Formula	Symmetry	measured	Functional	Calculated energy band gap [eV]
YScO3	R-3c, no. 167	YScO3 (amorphous): band gap = 6.0 eV (film)	r²SCAN	4.4
MgZn2O3	P63mc, no. 186	MgZn2O3 (alloy, P63mc): band gap = 3.99 eV (film, optical transmission)	r²SCAN+D3(BJ)	1.8